DFT results

Calculations on CrNi2B4 (P4_2/mmc, no. 131) with r2SCAN meta-GGA yield a magnetic moment of 0.00 Bohr magnetons per atom.

Calculations on LiLa2BiI6 (Cm, no. 8) with r2SCAN+D4 yield a volumetric mass density of 5.12 g/cm3.

With r2SCAN meta-GGA, we obtain for Cs3Cd2As2F13 (C2/m) a volumetric mass density of 4.81 g/cm3, a ΔE vs. competing phases of 24 meV atom⁻¹ and a cohesive energy (E_coh) of 3.65 eV/atom.

Calculations on Na3WN3 (Pc, no. 7) with r2SCAN meta-GGA yield a volumetric mass density of 4.51 g/cm3, a ΔE vs. competing phases of 18 meV atom⁻¹ and a cohesive energy (E_coh) of 4.24 eV/atom.

With r2SCAN+rVV10, we obtain for Cu2GaTe2I (I-4m2, no. 119) a calculated minimum direct band gap of 0.44 eV.

Calculations on Cs2Nb3Tc3S6 (Pm, no. 6) with r2SCAN meta-GGA yield a calculated band gap of 0.46 eV.

Calculations on Ca3BN3 (P4/mmm, no. 123) with r2SCANh yield a calculated minimum direct band gap of 1.44 eV, a volumetric mass density of 2.82 g/cm3 and a ΔE vs. competing phases of -50 meV atom⁻¹.

With r2SCAN+rVV10, we obtain for In(OH)3 (Cc, no. 9) a calculated band gap of 3.57 eV. As measured, In(OH)3 (cubic, Im-3) has a band gap of 4.99 eV (powder, UV-vis diffuse reflectance).

Calculations on C3PN3 (R3m) with r2SCAN+D4 yield an atomic volume of 23.2 Å^3/atom.

With an optimally tuned hybrid (PBE-based, with a spin-orbit correction), we obtain for cubic CsClO4 (F-43m, no. 216) a calculated E_g,dir − E_g,fund (OT hybrid functional) of 0.00 eV.

With r2SCAN meta-GGA, we obtain for ZrSnN2 (R3m) a magnetic moment of 0.00 Bohr magnetons per atom.

With r2SCAN meta-GGA, we obtain for ZrPd2Zn (Fm-3m, no. 225) a ΔE vs. competing phases of 15 meV atom⁻¹.

Calculations on UWC2 (Pnma) with r2SCAN meta-GGA yield an atomic volume of 12.7 Å^3/atom.

With r2SCAN+rVV10, we obtain for K4Ra2SnAs4 (P6_3cm, no. 185) a volumetric mass density of 4.32 g/cm3, a ΔE vs. competing phases of -27 meV atom⁻¹ and a cohesive energy (E_coh) of 2.88 eV/atom.

With r2SCAN+rVV10, we obtain for Ca2LaBr6 (P21/m) an atomic volume of 33.0 Å^3/atom.

Calculations on SnP3 (R-3m, no. 166) with r2SCAN+rVV10 yield an atomic volume of 20.9 Å^3/atom. When SnP3 (R-3m) is measured, the volume is 20.65 Å³/atom (diffraction).

Calculations on ZrMnH3 (Cmcm, no. 63) with GGA-PBE yield a site magnetic moment (max.) of 0.72 μB, a magnetisation μ_0M of 0.00 T, a modulus of the electron spin polarization P(E_F) of 0.0 % and an energy of the lowest non-ferromagnetic order relative to the ferromagnetic state of -6 meV per magnetic atom.

With GGA-PBEsol, we obtain for Ca2Hg2FeO5 (R-3m, no. 166) a volumetric mass density of 6.54 g/cm3 and a DOS(E_F) of 0.05 per eV per atom.

Calculations on Ca2FeTaO6 (R3, no. 146) (element: Fe) with r2SCAN meta-GGA yield a ⁵⁷Fe Δδ_IS (max − min over sites) of 0.00 mm/s and a ⁵⁷Fe quadrupole splitting of 0.21 mm/s.

Calculations on Fe2OCl4 (Cm) with r2SCAN+U+rVV10 yield a volumetric mass density of 2.86 g/cm3 and a ΔE vs. competing phases of 112 meV atom⁻¹.

Calculations on Ag3CaMn4O12 (Im-3, no. 204) with GGA-PBE yield a volumetric mass density of 6.27 g/cm3, a ΔE vs. competing phases of 121 meV atom⁻¹, a cohesive energy (E_coh) of 4.42 eV/atom and a DOS(E_F) of 0.16 per eV per atom.

With r2SCAN+U, we obtain for CoSnWO6 (P42nm) a minimum of the donor d character at the valence band edge and the acceptor d character at the conduction band edge of 64 %.

With r2SCAN+U, we obtain for GaV2O5 (Cc, no. 9) a volumetric mass density of 5.14 g/cm3 and a ΔE vs. competing phases of 20 meV atom⁻¹.

With r2SCAN+D4, we obtain for SbAsF6 (Pm, no. 6) an atomic volume of 16.2 Å^3/atom.